{"formula": "RhCo", "sg": "Fd-3m", "xc": "DFT-PBE", "density of states within about 0.4 eV of the Fermi level [states/eV per atom]": 1.314, "spin polarisation near the Fermi level [%]": -30.05, "largest spin moment on one atom [μB]": 1.860}
{"formula": "Sc2OSeTe", "sg": "R3m", "xc": "LAK", "density of states within about 0.4 eV of the Fermi level [states/eV per atom]": 0.106}
{"formula": "AlC₄Nb₆Si", "sg": "P6̄m2, No. 187", "xc": "TPSS", "density of states within about 0.4 eV of the Fermi level [states/eV per atom]": 0.382}
{"formula": "schreibersite (triiron phosphide)", "observed": "ordered moment 1.83 μB (for Fe, neutron diffraction)", "xc": "DFT-PBEsol", "density of states within about 0.4 eV of the Fermi level [states/eV per atom]": 0.964, "spin polarisation near the Fermi level [%]": -21.14, "largest spin moment on one atom [μB]": 2.050}
{"formula": "CuFeSeTe", "sg": "Pmm2, No. 25", "case": "(001) biaxial strain, ε = -0.8%", "xc": "rev-vdW-DF2", "remark": "doubtful", "density of states within about 0.4 eV of the Fermi level [states/eV per atom]": 0.431}
{"formula": "Ge₃Si₇Sn₂", "sg": "P3m1, No. 156", "xc": "AM05", "density of states within about 0.4 eV of the Fermi level [states/eV per atom]": 0.124}
{"formula": "B2 MnAu", "sg": "Pm-3m", "case": "+1.5% biaxial strain in the (111) plane", "observed": "unstrained MnAu (body-centred tetragonal, c/a < 1, P4/mmm): ordered moment 4.2 μB (for Mn)", "xc": "WC", "density of states within about 0.4 eV of the Fermi level [states/eV per atom]": 0.591, "largest spin moment on one atom [μB]": 3.959}
{"formula": "Ti₃AlB₂ (titanium aluminum boride)", "sg": "P6₃/mmc, No. 194", "xc": "optB88-vdW", "density of states within about 0.4 eV of the Fermi level [states/eV per atom]": 0.691}
{"formula": "Si3C2Ge", "sg": "P3m1", "case": "at 4.5 GPa", "xc": "GFN1-xTB (tight binding)", "density of states within about 0.4 eV of the Fermi level [states/eV per atom]": 0.277}
{"formula": "K3NaCu4Mo4N8", "sg": "I-4m2", "case": "at 6 GPa", "xc": "DFT-PBE", "density of states within about 0.4 eV of the Fermi level [states/eV per atom]": 0.521}
{"formula": "Na₂IrO₃ (sodium iridate)", "sg": "C2/m, No. 12", "case": "uniaxial strain ∥ [010]: +2.4%", "observed": "unstrained Na2IrO3 (C2/m): ordered moment 0.22 μB (single crystal, for Ir, single-crystal neutron diffraction)", "xc": "DFT-PBE", "density of states within about 0.4 eV of the Fermi level [states/eV per atom]": 0.459, "spin polarisation near the Fermi level [%]": -41.99, "largest spin moment on one atom [μB]": 0.620}
{"formula": "intermetallic Ba₁₀InAl₁₀Pb", "sg": "Pmm2, No. 25", "xc": "r2SCAN+SOC", "density of states within about 0.4 eV of the Fermi level [states/eV per atom]": 0.507}
{"formula": "O₁₂Te₃W", "sg": "Pmm2, No. 25", "xc": "rVV10", "remark": "doubtful: the average over energy may be far from the value at the Fermi level itself, and can even change the other way", "density of states within about 0.4 eV of the Fermi level [states/eV per atom]": 0.268}
{"formula": "C₃Ge₃Pb₄Sn₂", "sg": "P3m1, No. 156", "xc": "WC", "density of states within about 0.4 eV of the Fermi level [states/eV per atom]": 0.324}
{"formula": "WGe2SiO8", "sg": "Imm2", "case": "at 4 GPa", "xc": "rev-vdW-DF2", "density of states within about 0.4 eV of the Fermi level [states/eV per atom]": 0.198}
{"formula": "Ru₂CoNiSi₈ (ruthenium cobalt nickel silicide)", "sg": "P4mm, No. 99", "case": "at 6 gigapascals", "xc": "DFT-PBE", "density of states within about 0.4 eV of the Fermi level [states/eV per atom]": 0.394}
{"formula": "intermetallic MnFePtCo", "sg": "P4mm, No. 99", "case": "(100) biaxial strain, ε = +2.4%", "xc": "DFT-PBEsol", "remark": "doubtful", "density of states within about 0.4 eV of the Fermi level [states/eV per atom]": 0.959, "largest spin moment on one atom [μB]": 3.234, "energy relative to the unstrained cell [meV/atom]": 14.59, "mean in-plane stress, positive in tension [GPa]": 7.803}
{"formula": "NbS₇SeSn₃", "sg": "P3m1, No. 156", "xc": "PBE+D3(BJ)", "remark": "doubtful", "density of states within about 0.4 eV of the Fermi level [states/eV per atom]": 0.340}
{"formula": "ZrWO₂ (zirconium tungsten oxide)", "sg": "P6̄, No. 174", "case": "at 2 gigapascals", "xc": "DFT-PBE", "density of states within about 0.4 eV of the Fermi level [states/eV per atom]": 0.571}
{"formula": "Re₂S₂SeTe", "sg": "P3m1, No. 156", "xc": "rVV10", "density of states within about 0.4 eV of the Fermi level [states/eV per atom]": 0.790, "spin polarisation near the Fermi level [%]": 9.45, "largest spin moment on one atom [μB]": 0.335}
{"formula": "ordered Hf₀.₂₅Ti₀.₇₅Si", "sg": "Pmn2₁, No. 31", "case": "Pmn21 atomic arrangement with 40% mixed pairs", "xc": "DFT-PBE", "density of states within about 0.4 eV of the Fermi level [states/eV per atom]": 0.400, "energy relative to the P21/m order with 30% unlike pairs [meV/atom]": -0.716}
{"formula": "Co₃Ni₅Si₈ (cobalt nickel silicide)", "sg": "Pm, No. 6", "case": "uniaxial strain ∥ [001]: +2%", "xc": "RPBE", "density of states within about 0.4 eV of the Fermi level [states/eV per atom]": 0.348}
{"formula": "Bi₂Se (bismuth selenide)", "sg": "P3̄m1, No. 164", "xc": "DFT-PBEsol", "remark": "doubtful", "density of states within about 0.4 eV of the Fermi level [states/eV per atom]": 0.436}
{"formula": "Ga₃N₂P", "sg": "P3m1, No. 156", "case": "(0001) biaxial strain, ε = -3%", "xc": "DFT-PBEsol", "density of states within about 0.4 eV of the Fermi level [states/eV per atom]": 0.099, "energy relative to the unstrained cell [meV/atom]": 23.11, "mean in-plane stress, positive in tension [GPa]": -8.621}
{"formula": "La2C3", "sg": "I-43d", "xc": "DFT-PBE", "density of states within about 0.4 eV of the Fermi level [states/eV per atom]": 0.662}
{"formula": "AsNb₃P₂", "sg": "Cm, No. 8", "case": "(010) biaxial strain, ε = +2%", "xc": "LAK", "remark": "doubtful: the average over energy may be far from the value at the Fermi level itself, and can even change the other way", "density of states within about 0.4 eV of the Fermi level [states/eV per atom]": 0.251}
{"formula": "K₄AgInH₈ (potassium silver indium hydride)", "sg": "Cmmm, No. 65", "xc": "WC", "density of states within about 0.4 eV of the Fermi level [states/eV per atom]": 0.302}
{"formula": "VW₂NbS₈ (vanadium tungsten niobium sulfide)", "sg": "Pmm2, No. 25", "case": "(010) biaxial strain, ε = +1.5%", "xc": "PBE+D3(BJ)", "remark": "doubtful", "density of states within about 0.4 eV of the Fermi level [states/eV per atom]": 0.436, "spin polarisation near the Fermi level [%]": -3.88, "largest spin moment on one atom [μB]": 0.215}
{"formula": "MnP-type platinum monogermanide", "sg": "Pnma, No. 62", "xc": "LAK", "density of states within about 0.4 eV of the Fermi level [states/eV per atom]": 0.235}
{"formula": "Al4Hf3C6", "sg": "R-3m", "xc": "PBE+rVV10L", "density of states within about 0.4 eV of the Fermi level [states/eV per atom]": 0.142}
{"formula": "GeSi₄Sn", "sg": "Cm, No. 8", "case": "uniaxial strain ∥ [100]: +1.6%", "xc": "DFT-PBEsol", "density of states within about 0.4 eV of the Fermi level [states/eV per atom]": 0.050}
{"formula": "Pd2Na", "sg": "P63/mmc", "xc": "DFT-PBEsol", "density of states within about 0.4 eV of the Fermi level [states/eV per atom]": 0.638}